Calculated properties

| crystal | space group | case | functional | remark | result | experiment |
|---|---|---|---|---|---|---|
| tetragonal Na2TaNbO6 | P4/mmm, no. 123 | - | RPBE | - | Hill shear modulus 106.1 GPa; polycrystalline Young's modulus (Hill) 266.6 GPa; elastic constant C11 410.0 GPa; elastic constant C12 68.87 GPa; elastic constant C13 68.73 GPa | - |
| MnFe2 | C2/m | -1.6% biaxial strain in the (010) plane | DFT (PBEsol) | - | maximum first-shell Mn–neighbour separation r_max 2.456 Å; ε⊥ (normal to the (010) plane) 1.479 % | - |
| Hf4ZrSe10 | P-3m1 | -2.4% biaxial strain in the (0001) plane, other dimensions held | r2SCAN+D3(BJ) | - | calculated E_gap 0.34 eV | - |
| trigonal PdPtAsI | P3m1, no. 156 | - | r2SCAN meta-GGA | - | unit-cell edge length a 3.833 Å; density 9.810 g/cm^3; mean nearest-neighbour distance 2.676 Å | - |
| AgCuAl | P3m1 | - | DFT (PBE) | - | electronic DOS in a window of about ±0.2 eV centered on the Fermi energy 0.307 states/eV per atom; ⟨vF⟩ 9.152 10⁵ m/s | - |
| tetragonal ZrWO5 | I4mm, no. 107 | - | DFT (PBE) | doubtful | directional harmonic mean hole mass ⟨1/mh*⟩⁻¹ 1.630 m_0 | - |
| trigonal Cd2HgSTe2 | P3m1, no. 156 | - | DFT (PBEsol) | - | unit-cell edge length a 4.432 Å; cell length c 10.90 Å; density 6.386 g/cm^3; mean nearest-neighbour distance 2.673 Å | - |
| orthorhombic PtAgCuAl | Pmmm, no. 47 | under biaxial strain of +1% in the (001) plane | PET-MAD-S 1.6 (machine-learned potential) | - | cell volume per atom 14.6 A^3/atom | - |
| cubic Gd2RuMnO6 | Fm-3m, no. 225 | - | PBE+U | doubtful | electronic DOS in a window of about ±0.2 eV centered on the Fermi energy 0.415 states/eV per atom; spin polarisation of the electronic states near the Fermi level -6.32 % | - |
| trigonal SnSSe | P3m1, no. 156 | P3m1 ordering, 10% unlike pairs | PET-OMat-S+D3(BJ) (machine-learned potential) | - | cell volume per atom 24.1 A^3/atom | - |
| Cd2STe | P-4m2 | +1% biaxial strain in the (110) plane | DFT-LDA | - | lowest zone-center optical phonon frequency (negative if imaginary) 35.90 cm^-1 | - |
| trigonal MgGeN2 | P3m1, no. 156 | under biaxial strain of -1% in the (0001) plane | DFT (PBE) | - | unit-cell edge length a 3.212 Å; cell length c 5.433 Å; density 4.276 g/cm^3; mean nearest-neighbour distance 1.885 Å; shortest bond length from N to its first coordination sphere 1.771 Å; maximum first-shell N–neighbour separation r_max 2.167 Å | unstrained MgGeN2 (Pna21): density 4.41 g/cm³ (X-ray density, X-ray powder diffraction) |
| tetragonal PbZnGeSe4 | I-4, no. 82 | same cell size and shape as PbZnSiSe4 | rev-vdW-DF2 | - | directional harmonic mean hole mass ⟨1/mh*⟩⁻¹ 0.840 m_0 | - |
| rutile TiO2 | P42/mnm | - | PET-OMat-S (machine-learned potential) | - | cell volume per atom 10.7 A^3/atom | volume 10.41 Å³/atom (diffraction) |
| monoclinic Sr2InTaO6 | C2/m, no. 12 | - | SevenNet-0+D3(BJ) (machine-learned potential) | - | E_f -2.81 eV atom⁻¹ | - |
| Mg4TiSnO8 | F-43m | +3% shear strain between [110] and [001] | CHGNet 0.3.0 (machine-learned potential) | - | strain-induced change in total energy 1.682 meV per atom; shear stress 1.623 GPa | - |